First-principles data

[r2SCAN meta-GGA] Ca₄Bi₆O₁₃ (calcium bismuth oxide) [Amm2, #38]: volume per atom = 16.3 A^3/atom
[HISS] Sr₂Au₃Ge (strontium gold germanide) [R3̄m, #166]: volume per atom = 22.9 A^3/atom
[rVV10] ZrP2O6F2 [P-3m1]: volume per atom = 13.9 A^3/atom
[r²SCAN+SOC] SrAuP (strontium gold phosphide) [Cmcm, #63]: volume per atom = 23.0 A^3/atom
[r2SCAN meta-GGA] Ca₄TeSeF₄ [Cmmm, #65], (001) biaxial strain, ε = +1%: volume per atom = 18.8 A^3/atom
[DFT (PBEsol)] BaCuSb (barium copper antimonide) [P6̄m2, #187]: volume per atom = 28.0 A^3/atom
[WC] α′-Ag₃In [Pm3̄m, #221]: volume per atom = 17.8 A^3/atom; vs lab value: volume 17.79 Å³/atom (diffraction)
[MACE-MPA-0 (machine-learned potential)] MgTi₄AlC₂ (magnesium titanium aluminum carbide) [P6̄m2, #187]: volume per atom = 14.4 A^3/atom